{"compound": "tetragonal BaRh2Bi2", "space_group": "I4/mmm", "method": "r2SCAN+rVV10", "remark": "the magnetic order is undecided", "largest atomic moment [μB]": 0.38, "magnetisation [T]": 0.08, "size of the spin polarisation at Fermi level [%]": 14, "lead of parallel spins over the best other order [meV per magnetic atom]": 1}
{"compound": "rhombohedral Pb2FeRuO6", "space_group": "R3", "method": "r2SCAN+rVV10", "largest atomic moment [μB]": 3.78, "magnetisation [T]": 0.00, "lead of parallel spins over the best other order [meV per magnetic atom]": -105}
{"compound": "CsNb2Cl7", "space_group": "Fdd2", "method": "r2SCAN+rVV10", "largest atomic moment [μB]": 0.70, "magnetisation [T]": 0.00, "lead of parallel spins over the best other order [meV per magnetic atom]": -3}
{"compound": "monoclinic Cs3RbNi4O8", "space_group": "Cm", "method": "r2SCAN", "largest atomic moment [μB]": 1.68, "magnetisation [T]": 0.00, "lead of parallel spins over the best other order [meV per magnetic atom]": -145}
{"compound": "triclinic CeTcSi2", "space_group": "P-1", "method": "PBE", "largest atomic moment [μB]": 0.36, "magnetisation [T]": 0.05, "size of the spin polarisation at Fermi level [%]": 29, "lead of parallel spins over the best other order [meV per magnetic atom]": 0.0}
{"compound": "trigonal Li3Cr3V2S8", "space_group": "P-3m1", "method": "r2SCAN", "largest atomic moment [μB]": 2.73, "magnetisation [T]": 0.42, "lead of parallel spins over the best other order [meV per magnetic atom]": -99}
{"compound": "Cr4ReB3", "space_group": "I4/mcm", "method": "r2SCAN", "largest atomic moment [μB]": 1.20, "magnetisation [T]": 0.00, "size of the spin polarisation at Fermi level [%]": 0.0, "lead of parallel spins over the best other order [meV per magnetic atom]": -13}
{"compound": "tetragonal Cs2EuF6", "space_group": "I4/mmm", "method": "r2SCAN", "largest atomic moment [μB]": 5.38, "magnetisation [T]": 0.29, "lead of parallel spins over the best other order [meV per magnetic atom]": 0.0}
{"compound": "trigonal NaRa3Os2O9", "space_group": "P-3m1", "method": "r2SCAN", "largest atomic moment [μB]": 0.88, "magnetisation [T]": 0.00, "size of the spin polarisation at Fermi level [%]": 0.0, "lead of parallel spins over the best other order [meV per magnetic atom]": -218.9}
{"compound": "monoclinic Ac2NiFeO6", "space_group": "C2/m", "method": "r2SCAN+U", "largest atomic moment [μB]": 3.73, "magnetisation [T]": 0.57, "size of the spin polarisation at Fermi level [%]": 100, "lead of parallel spins over the best other order [meV per magnetic atom]": 32}
{"compound": "tetragonal Cs2AgF5", "space_group": "P4/mmm", "method": "r2SCAN", "largest atomic moment [μB]": 0.27, "magnetisation [T]": 0.00, "size of the spin polarisation at Fermi level [%]": 100, "lead of parallel spins over the best other order [meV per magnetic atom]": 6}
{"compound": "triclinic Ba2Ni5O10Br2", "space_group": "P-1", "method": "r2SCAN+rVV10", "remark": "the magnetic order is undecided", "largest atomic moment [μB]": 0.81, "magnetisation [T]": 0.00, "lead of parallel spins over the best other order [meV per magnetic atom]": 0.0}
{"compound": "NiBO3", "space_group": "R-3", "method": "r2SCAN", "largest atomic moment [μB]": 1.53, "magnetisation [T]": 0.28, "lead of parallel spins over the best other order [meV per magnetic atom]": 9.5}
{"compound": "triclinic MnTaO4", "space_group": "P-1", "method": "r2SCAN+U", "largest atomic moment [μB]": 3.33, "magnetisation [T]": 0.00, "lead of parallel spins over the best other order [meV per magnetic atom]": -15}
{"compound": "monoclinic Cu2Mn4Se5", "space_group": "Cm", "method": "r2SCAN", "largest atomic moment [μB]": 4.25, "magnetisation [T]": 0.00, "lead of parallel spins over the best other order [meV per magnetic atom]": -120}
{"compound": "Re2I3Cl5", "space_group": "P2/c", "method": "r2SCAN+rVV10", "largest atomic moment [μB]": 1.27, "magnetisation [T]": 0.00}
{"compound": "monoclinic VP2O7", "space_group": "C2/c", "method": "PBE", "largest atomic moment [μB]": 0.66, "magnetisation [T]": 0.00, "lead of parallel spins over the best other order [meV per magnetic atom]": -2}
{"compound": "rhombohedral RuVF6", "space_group": "R-3", "method": "r2SCAN+rVV10", "largest atomic moment [μB]": 1.47, "magnetisation [T]": 0.12}
{"compound": "orthorhombic Ti2V4H13", "space_group": "Amm2", "method": "r2SCAN", "largest atomic moment [μB]": 1.23, "magnetisation [T]": 0.00, "size of the spin polarisation at Fermi level [%]": 0.0}
{"compound": "monoclinic NiCrOF5", "space_group": "Pc", "method": "r2SCAN+U+rVV10", "largest atomic moment [μB]": 1.73, "magnetisation [T]": 0.00, "lead of parallel spins over the best other order [meV per magnetic atom]": -9}
{"compound": "orthorhombic Li5Ti3O8", "space_group": "F222", "method": "r2SCAN", "largest atomic moment [μB]": 0.31, "magnetisation [T]": 0.00, "lead of parallel spins over the best other order [meV per magnetic atom]": -9}
{"compound": "MnCuAl2", "space_group": "I4/mmm", "method": "r2SCAN", "largest atomic moment [μB]": 3.07, "magnetisation [T]": 0.00, "size of the spin polarisation at Fermi level [%]": 0.0, "lead of parallel spins over the best other order [meV per magnetic atom]": -165}
{"compound": "tetragonal Mn4Ni4SnAs3", "space_group": "I-42m", "method": "r2SCAN", "largest atomic moment [μB]": 3.77, "magnetisation [T]": 0.98, "size of the spin polarisation at Fermi level [%]": 54, "lead of parallel spins over the best other order [meV per magnetic atom]": 177}
{"compound": "monoclinic La2MgFeO6", "space_group": "P21/c", "method": "r2SCAN+U", "largest atomic moment [μB]": 3.32, "magnetisation [T]": 0.00, "lead of parallel spins over the best other order [meV per magnetic atom]": -3}
{"compound": "tetragonal Ti4V3C2N5", "space_group": "I4/mmm", "method": "r2SCAN", "largest atomic moment [μB]": 0.90, "magnetisation [T]": 0.00, "size of the spin polarisation at Fermi level [%]": 0.0}
{"compound": "orthorhombic CaCr2O4", "space_group": "Cmcm", "observed": "CaCr2O4 (Pnma): ordered moment = 2.88 μB (for Cr, 1.5 K, neutron powder diffraction)", "method": "r2SCAN+U", "largest atomic moment [μB]": 2.36, "magnetisation [T]": 0.00, "lead of parallel spins over the best other order [meV per magnetic atom]": -29}
{"compound": "Eu2OBr2", "space_group": "Ibam", "method": "PBE", "largest atomic moment [μB]": 6.61, "magnetisation [T]": 1.21, "size of the spin polarisation at Fermi level [%]": 100, "lead of parallel spins over the best other order [meV per magnetic atom]": 4}
{"compound": "triclinic K3V5Se10", "space_group": "P1", "method": "PBE", "largest atomic moment [μB]": 1.60, "magnetisation [T]": 0.20, "lead of parallel spins over the best other order [meV per magnetic atom]": 0.2}
{"compound": "tetragonal Mg2Co5NiC2", "space_group": "P4/mmm", "method": "r2SCAN", "largest atomic moment [μB]": 1.26, "magnetisation [T]": 0.00, "size of the spin polarisation at Fermi level [%]": 0.0, "lead of parallel spins over the best other order [meV per magnetic atom]": -17}
{"compound": "tetragonal CrNbF6", "space_group": "I4/mmm", "method": "r2SCAN+U", "largest atomic moment [μB]": 3.11, "magnetisation [T]": 0.00, "lead of parallel spins over the best other order [meV per magnetic atom]": -25}
{"compound": "monoclinic Sr2La2Cr3MoO12", "space_group": "C2/m", "method": "r2SCAN", "largest atomic moment [μB]": 2.30, "magnetisation [T]": 0.10, "lead of parallel spins over the best other order [meV per magnetic atom]": -70}
{"compound": "orthorhombic Rb2NaOsO6", "space_group": "Fmm2", "method": "r2SCAN", "largest atomic moment [μB]": 0.80, "magnetisation [T]": 0.08, "lead of parallel spins over the best other order [meV per magnetic atom]": 0.0}